| formula | symmetry | method | remark | atomic volume [Å3/atom] | experimental value |
|---|---|---|---|---|---|
| rutile CoF2 | - | rVV10 | - | 12 | volume = 11.68 Å³/atom (diffraction) |
| orthorhombic CrB | - | SCAN | - | 8 | volume = 8.50 Å³/atom (diffraction) |
| CsCl-type YMg | - | r2SCAN+rVV10 | - | 28 | volume = 27.20 Å³/atom (diffraction) |
| tetragonal Mo5Si3 | #140 | DFT-PBEsol | - | 14 | volume = 14.17 Å³/atom (diffraction) |
| YCo3B2 | #191 | HSE06+D3 | - | 11 | volume = 11.18 Å³/atom (diffraction) |
| chalcopyrite AgAlSe2 | - | DFT-PBEsol | - | 24 | volume = 23.83 Å³/atom (diffraction) |
| rhombohedral TiF3 | - | vdW-DF3-opt2 | - | 15 | volume = 14.53 Å³/atom (diffraction) |
| SrCu2O2 | #141 | r2SCAN+rVV10 | - | 14 | - |
| Mo2S3 | #11 | B3LYP | - | 17 | volume = 16.48 Å³/atom (diffraction) |
| La5Ge3 | #193 | r2SCAN+rVV10 | - | 30 | - |
| CaMn2O4 | #57 | DFT (r2SCAN) | - | 11 | volume = 10.89 Å³/atom (293 K, diffraction) |
| Ba3Ho2P4S16 | #60 | B3LYP | - | 27 | volume = 24.58 Å³/atom (293 K, diffraction) |
| K4Nb6O17 | #33 | r2SCAN+rVV10 | - | 15 | volume = 15.55 Å³/atom (diffraction) |
| 2H-MoSe2 | #194 | BLYP | it relaxed far from the starting structure | 40 | - |
| LuNi | Pnma | DFT-PBE | - | 19 | - |
| D024 HfPd3 | P63/mmc | vdW-DF3-opt2 | - | 16 | volume = 15.57 Å³/atom (diffraction) |